r2SCAN+U run on BiCrO6Ti (P42nm) finished: rms displacement of Bi along c at 298 K = 0.051 angstrom, u_rms of Bi perpendicular to c at 298 K = 0.061 angstrom, rms displacement of Cr along c at 298 K = 0.052 angstrom, u_rms of Cr perpendicular to c at 298 K = 0.058 angstrom, rms displacement of Ti along c at 298 K = 0.058 angstrom, u_rms of Ti perpendicular to c at 298 K = 0.070 angstrom
HSE06 + SOC run on AgK2Sb (Cmcm), electrons as charge carriers finished: (S²σ/τ)_max at T = 300 K subject to abs(S) ≥ 100 μV/K = 3.6 ×10¹⁰ W/(m K² s), (S²σ/τ)_max at T = 600 K subject to abs(S) ≥ 100 μV/K = 12 ×10¹⁰ W/(m K² s)
r2SCAN+U run on FeO6RhSr3 (R-3c) finished: rms displacement of O along c at 298 K = 0.080 angstrom, u_rms of O perpendicular to c at 298 K = 0.082 angstrom
r2SCAN + SOC run on O5Sr2W (C2/c), electrons as charge carriers finished: Seebeck coefficient α for a doping density of 1e+18/cm³ at 300 K = -512 uV/K, Seebeck coefficient α for a doping density of 1e+19/cm³ at 300 K = -317 uV/K, Seebeck coefficient α for a doping density of 1e+20/cm³ at 300 K = -143 uV/K, Seebeck coefficient α for a doping density of 1e+21/cm³ at 300 K = -72 uV/K
r2SCAN + SOC run on rhombohedral Sb2Se3 (R-3m), electrons (remark: The undoped crystal's own electrons and holes change the coefficient by 10 μV/K or more up to 10¹⁸ per cm³ at 300 K, up to 10¹⁹ at 600 K and up to 10¹⁹ at 900 K, and the second set's often at heavier doping and lower temperature too. Those values, of which some even have their sign reversed, hang on the gap, and on giving electrons and holes the same relaxation time. r2SCAN usually makes a gap too narrow. HSE06 gives these bands a gap of 0.19 eV) finished: Seebeck coefficient α for a doping density of 1e+18/cm³ at 300 K = -186 uV/K, Seebeck coefficient α for a doping density of 1e+19/cm³ at 300 K = -95 uV/K, Seebeck coefficient α for a doping density of 1e+20/cm³ at 300 K = -55 uV/K
r2SCAN run on wurtzite-stannite Cu2MgS4Si finished: centre of the most intense infrared absorption band = 516 1/cm, intensity of the strongest infrared line = 545 km/mol, IR intensity summed over all modes = 2485 km/mol, highest infrared-active longitudinal optical mode frequency = 547 1/cm
r2SCAN run on BaO3Zr (Imma) finished: electronic part of the relative permittivity (εel) = 4.48, vibrational part of the static dielectric constant = 48.8, refr. index = 2.12, birefringence = 0.001, normal-incidence reflectance below the band gap = 0.129, electronic polarizability αe = 9.54 Å³ per formula unit [lab value: BaO3Zr (Pm-3m): electronic permittivity = 4]
r2SCAN run on CaIn2O6Ti (R3) finished: phonon free energy Fph(50 K) = 63 meV per atom, phonon free energy Fph(100 K) = 61 meV per atom, phonon free energy Fph(200 K) = 53 meV per atom, phonon free energy Fph(298 K) = 36 meV per atom, phonon free energy Fph(600 K) = -51 meV per atom, phonon free energy Fph(1000 K) = -223 meV per atom
r2SCAN+rVV10 run on O6Sn5 (P21/c) finished: average phonon frequency of the Sn atoms = 153 1/cm, average phonon frequency of the O atoms = 419 1/cm
r2SCAN run on Ba2H3Br (P-3m1) finished: cell volume per atom = 22 Å^3/atom [lab value: volume = 21.56 Å³/atom (diffraction)]
r2SCAN+U run on B2CrF8 (C2/c) finished: cell volume per atom = 12 Å^3/atom
r2SCAN + SOC run on PbZrO3 (R-3c), electrons finished: (S²σ/τ)_max at T = 300 K subject to abs(S) ≥ 100 μV/K = 9.6 ×10¹⁰ W/(m K² s)